HSE06+D3(BJ) predicts that BiSbAlS4Br (Cm) (-2.4% biaxial strain in the (001) plane) has a V/N of 22 Å3/atom.
HISS gives Ag2MnGeS4 (I-4) a maximum atom-resolved spin moment of 4.515 Bohr magnetons.
r2SCAN meta-GGA predicts that KAg2SbSe3S (Cm) (remark: doubtful: it relaxed to a cell whose proportions differ from the given one's by over 8%) has a formation energy from the elements of -0.5 eV/atom.
DFT (PBEsol) predicts that LaIn (Imma) has a N(E) within ~0.2 eV of EF of 0.554 states/eV per atom, a Fermi velocity averaged over the Fermi surface of 4.554 10⁵ m/s, an orientationally averaged unscreened plasma frequency of 3.596 eV and a (ρλ)_avg over directions of 21.95 10⁻¹⁶ Ω m².
DFT-LDA predicts that RuRhGa2 (P4/mmm) has a lowest optical phonon frequency at Γ (imaginary shown as negative) of 89.70 cm^-1.
PET-OMat-S (machine-learned potential) gives TiSnTe (P4/nmm) a K0 of 76 GPa.
DFT (PBEsol) predicts that SrCaO2 (P4/mmm) has an orientationally averaged electronic relative permittivity εr,∞ of 3.876, a long-wavelength refractive index n∞ averaged over polarisation directions of 1.969 and a birefringence (ne − no) of 0.001.
DFT (PBEsol) predicts that YAuZnIn (F-43m) has a N(E) within ~0.2 eV of EF of 0.325 states/eV per atom, a Fermi velocity averaged over the Fermi surface of 9.223 10⁵ m/s, a Hill shear modulus of 28.34 GPa, an isotropic Young's modulus in the Voigt–Reuss–Hill (VRH) scheme of 76.99 GPa, a C11 of 112.0 GPa and a C12 of 79.79 GPa.
DFT-LDA gives SrCaNI (P63mc) (remark: doubtful) a CBM effective mass of 0.25 m₀.
rVV10 predicts that TiZrVSe6 (R3) has a N(E) within ~0.2 eV of EF of 0.546 states/eV per atom, a spin polarization ratio near the Fermi energy of 74.76 % and a maximum atom-resolved spin moment of 1.232 Bohr magnetons.
BEEF-vdW predicts that Pb7Sn3 (C2/m) has a V/N of 32 Å3/atom.
HSE06 hybrid DFT predicts that In3PAsSb (P3m1) (remark: doubtful: it includes the strain energy of another functional's geometry) has a formation energy from the elements of -0.3 eV/atom.
r2SCAN meta-GGA gives CoSi (Pnma) a longest Co–neighbour distance in the first coordination sphere of 2.356 Å.
optB88-vdW predicts that Ca2ZnSi (Amm2) has a formation energy from the elements of -0.5 eV/atom.
As measured, unstrained PbTe (phase not stated) has a band gap of 0.32 eV (300 K, conduction band minimum at L). HSE06 hybrid DFT gives PbTe (P63/mmc) (-2.4% equibiaxial strain in (11-20)) (remark: doubtful: the gap is so narrow that the bands may be crossed or inverted) a calculated band gap of 0.1 eV.
DFT (PBEsol) predicts that NaScSeTe (R3m) has a K0 of 41 GPa.
r2SCAN meta-GGA gives BeCd3Te4 (Amm2) a density of 5.584 g cm⁻³, an average nearest-neighbor distance of 2.653 Å, a lattice parameter a of 4.459 Å, a b-axis lattice constant of 8.964 Å, a lattice constant c of 12.75 Å and an average distance from the Be site to its 4 nearest neighbors of 2.557 Å.
N12-SX predicts that In3AlAs3Sb (Pmm2) (at a pressure of 2 GPa) has a calculated minimum direct band gap of 0.782 eV.
rVV10 gives Hf2TiSnS4Se4 (C2/m) (remark: doubtful: it relaxed to a cell whose proportions differ from the given one's by over 8%) a V/N of 24 Å3/atom.
When AlSb (zincblende, F-43m) is measured, the smallest direct gap is 2.4 eV. DD-PBE0 predicts that wurtzite AlSb has a calculated minimum direct band gap of 1.401 eV.
SevenNet-l3i5 (machine-learned potential) gives VRh (Pmma) a lowest optical phonon frequency at Γ (imaginary shown as negative) of 29.05 cm^-1.
HSE06 hybrid DFT gives Ta2SiGe3 (P3m1) a lowest optical phonon frequency at Γ (imaginary shown as negative) of -34.53 cm^-1.
DFT (PBEsol) gives Sc2ZnSiO6 (R3) a K0 of 117 GPa.
SG4 predicts that α-W2C (P-3m1) has a resistivity–mean free path product in the basal plane of 8.291 10⁻¹⁶ Ω m² and a ρ0λ along c of 5.737 10⁻¹⁶ Ω m².
In experiments on S (R-3) at ambient pressure, the volume is 24.10 Å³/atom (diffraction). r²SCAN+D3(BJ) predicts that rhombohedral S (R-3) (at 2 GPa) has a V/N of 21 Å3/atom.
DFT (PBEsol) gives RbK3Na2P2 (P3m1) (remark: without LO-TO splitting) a highest optical phonon frequency at Γ of 179 cm^-1.
In experiments on unstrained CdSe (P63mc), a = 6.05 Å and the density is 5.74 g/cm³ (300 K). r2SCAN meta-GGA gives hexagonal CdSe (-1% equibiaxial strain in (11-20)) a lattice parameter a of 4.324 Å, a lattice constant c of 7.014 Å, a density of 5.539 g cm⁻³, an average nearest-neighbor distance of 2.648 Å, a shortest bond length from Se to its first coordination sphere of 2.648 Å and a longest Se–neighbour distance in the first coordination sphere of 2.653 Å.
DFT (PBEsol) gives LuRu3B2 (P6/mmm) a formation energy from the elements of -0.5 eV/atom.
DD-PBE0 predicts that CsLiSe (P-6m2) (at the lattice parameters of CsLiS) has a calculated minimum direct band gap of 3.629 eV.
vdW-DF-cx gives LaIrH6 (R-3m) a K0 of 77 GPa.
PET-OMAD-S (machine-learned potential) predicts that KNaLi2Be4SbP3 (Cm) has a K0 of 47 GPa.
DFT (PBEsol) predicts that ScNbO4 (Pnc2) has a lowest optical phonon frequency at Γ (imaginary shown as negative) of 148.0 cm^-1.